According to r2SCAN meta-GGA, disilicon carbide (space group P4₂/ncm, no. 138) has a bulk modulus B of 153 GPa. At the r²SCAN+rVV10 level, vanadium monosulfide (space group C2/m, no. 12) shows a maximum local magnetic moment of 2.39 Bohr magnetons, a magnetization of 0.00 T and a magnetic energy difference ΔE = E_other − EFM (lowest-energy other order) of -260 meV per magnetic atom. According to r2SCAN meta-GGA, Ba₂La₃AsSe₂S₂ (space group I4/mmm, no. 139) has a mass density of 5.42 g cm⁻³, an atomisation energy per atom of 5.22 eV per atom and a DOS at EF of 0.342 per eV per atom. According to an optimally tuned hybrid (PBE-based), Mg₉Hg₈Br₁₈ (space group P3̄m1, no. 164) has a tuned short-range exact-exchange admixture of 54.3 % and a spatial spread of the Wannier orbital on which the hybrid functional is tuned of 2.98 Å². According to r2SCAN meta-GGA, ThGe (space group Cmcm) has a magnetic moment per atom of 0.0 μB per atom. At the r2SCAN meta-GGA level, KLaCo₄Ge₂As₂ (space group P4/mmm, no. 123) shows a mean surface energy of the equilibrium morphology of 0.69 J/m², a Wulff area fraction of the main facet family of 43 %, a flatness of the crystal's equilibrium form of 2.67, an elongation of the equilibrium morphology of 1, an equilibrium crystal shape (ECS) sphericity Ψ of 0.81 and a formation energy E_f of 5 nm NPs of -0.312 eV per atom. At the r²SCAN+rVV10 level, Y₂Pt₂O₇ (space group Fd3̄m, no. 227) shows an average volume per atom of 12 Å^3/atom. At the r2SCAN meta-GGA level, ScZrC (space group Pmmn, no. 59) shows an energy relative to competing phases of 34 meV atom⁻¹ and a DOS at EF of 0.65 per eV per atom. According to a learned potential, on a structure that the potential relaxed and DFT didn't, Li₃InV₂O₈ (space group P1, no. 1) has a V_MLIP (MLIP-relaxed geometry, not DFT-relaxed) of 13.05 Å^3/atom, a MLFF formation energy E_form of the MLFF-optimised structure without DFT re-optimisation of -2.335 eV per atom and a MLP-predicted formation energy with respect to competing phases for a structure relaxed by the MLP only, without DFT of 52 meV atom⁻¹. According to r²SCAN+U, ilmenite nickel(II) titanate (space group R3̄, no. 148) has an average volume per atom of 10 Å^3/atom. In experiments on it, the volume is 10.11 Å³/atom (diffraction). At the r2SCAN meta-GGA level, Ba₅Sc₆O₁₄ (space group Cmc2₁, no. 36) shows a bulk modulus B of 63 GPa. According to r2SCAN meta-GGA, ZnW₂N₄ (space group Pmn2₁, no. 31) has a mass density of 10.49 g cm⁻³, an atomisation energy per atom of 5.46 eV per atom and a DOS at EF of 0.431 per eV per atom.